First-principles data

MgY2HfO6 in R-3
functional: PET-OMAD-S+D3(BJ) (machine-learned potential)
remark: without LO-TO splitting
ω_max(Γ): 703 cm^-1

β-cristobalite silicon(IV) oxide in I-42d, +3.6% shear strain between [110] and [001]
functional: r2SCAN meta-GGA
remark: without LO-TO splitting
ω_max(Γ): 1138 cm^-1
observed: unstrained SiO2 (rutile (stishovite), P42/mnm): highest zone-centre phonon = 967 cm⁻¹ (Raman scattering)

In2PbF4 in I4/mmm
functional: DFT-LDA
remark: without LO-TO splitting
ω_max(Γ): 346 cm^-1

Bi3InS6 in R3m
functional: r2SCAN+D3(BJ)
remark: without LO-TO splitting
ω_max(Γ): 279 cm^-1

Hg3ZnS2Te2 in Pmm2, +2.4% biaxial strain in the (001) plane
functional: GGA-PBEsol
remark: without LO-TO splitting
ω_max(Γ): 240 cm^-1

PtAgIn6 in P-6m2
functional: GGA-PBEsol
remark: without LO-TO splitting
ω_max(Γ): 151 cm^-1

Li2TlAsBr6 in R-3
functional: PET-OMat-S (machine-learned potential)
remark: without LO-TO splitting
ω_max(Γ): 263 cm^-1

NaGeSb in P3m1
functional: WC
remark: without LO-TO splitting
ω_max(Γ): 221 cm^-1

hydrophilite (calcium dichloride)
functional: PET-OMAD-S (machine-learned potential)
remark: without LO-TO splitting
ω_max(Γ): 248 cm^-1

Si5C3 in R3m, +2% uniaxial strain along [0001], other dimensions held
functional: r2SCAN meta-GGA
remark: without LO-TO splitting
ω_max(Γ): 784 cm^-1

B1 scandium monoselenide, -1% biaxial strain in the (001) plane
functional: HSE06 hybrid DFT
remark: without LO-TO splitting
ω_max(Γ): 263 cm^-1

stannite Cu2CdSnSe4 in I-42m, +4.5% uniaxial strain along [001]
functional: BLYP+D3
remark: without LO-TO splitting
ω_max(Γ): 228 cm^-1

ordered W0.5Mo0.5Rh in P4/mmm
functional: DFT-LDA
remark: without LO-TO splitting
ω_max(Γ): 228 cm^-1

PdTeSe in P21/c, +0.8% uniaxial strain along [010]
functional: rVV10
remark: without LO-TO splitting
ω_max(Γ): 182 cm^-1

MgLaCu2 in Fm-3m, +1.2% biaxial strain in the (111) plane
functional: PET-OMAD-S (machine-learned potential)
remark: without LO-TO splitting
ω_max(Γ): 211 cm^-1

CuPbAsO4 in P-1
functional: GGA-PBEsol
remark: without LO-TO splitting
ω_max(Γ): 788 cm^-1

Pb3SnS2Te2 in P3m1, at 6 GPa
functional: PET-OMat-S (machine-learned potential)
remark: without LO-TO splitting
ω_max(Γ): 292 cm^-1

Fr2Na3I2Br3 in C2/m
functional: GGA-PBEsol
remark: without LO-TO splitting
ω_max(Γ): 171 cm^-1

Cu3AsSe3S in R3m, at 2 GPa
functional: PET-MAD-S 1.6 (machine-learned potential)
remark: without LO-TO splitting
ω_max(Γ): 308 cm^-1

Tl2HgSiSe4 in I-42m, at 0.5 GPa
functional: GGA-PBEsol
remark: without LO-TO splitting
ω_max(Γ): 386 cm^-1

CaAgZnSi2 in I-4m2, -1.5% biaxial strain in the (001) plane
functional: GGA-PBEsol
remark: without LO-TO splitting
ω_max(Γ): 457 cm^-1

Rb2SeCl4I2 in I4/m
functional: r2SCAN+D4
remark: without LO-TO splitting
ω_max(Γ): 262 cm^-1

KCu2As2 in I4/mmm
functional: GGA-PBEsol
remark: without LO-TO splitting
ω_max(Γ): 200 cm^-1

NaMgIrH6 in F-43m
functional: GGA-PBEsol
remark: without LO-TO splitting
ω_max(Γ): 2097 cm^-1

In2TeMoO8 in Cmmm
functional: GGA-PBEsol
remark: without LO-TO splitting
ω_max(Γ): 758 cm^-1

Si4C3Ge in I-42m, at 7.5 GPa
functional: r2SCAN meta-GGA
remark: without LO-TO splitting
ω_max(Γ): 783 cm^-1

Au2ZnGeTe4 in I-42m
functional: GGA-PBEsol
remark: without LO-TO splitting
ω_max(Γ): 204 cm^-1

Y6InBiO2 in Fm-3m, -0.5% uniaxial strain along [110]
functional: GGA-PBEsol
remark: without LO-TO splitting
ω_max(Γ): 386 cm^-1

NbTa4Mo in P3m1
functional: PET-OMat-S (machine-learned potential)
remark: without LO-TO splitting
ω_max(Γ): 199 cm^-1

D022 VPt3, -0.75% uniaxial strain along [110]
functional: MEAM (force field)
remark: without LO-TO splitting
ω_max(Γ): 276 cm^-1

TiGeO4 in I-4m2, +2% biaxial strain in the (001) plane
functional: r2SCAN meta-GGA
remark: without LO-TO splitting
ω_max(Γ): 713 cm^-1

Nb2PdNiZn2In2 in P-4m2
functional: MACE-MPA-0 (machine-learned potential)
remark: doubtful: it relaxed to a cell whose proportions differ from the given one's by over 8%; without LO-TO splitting
ω_max(Γ): 224 cm^-1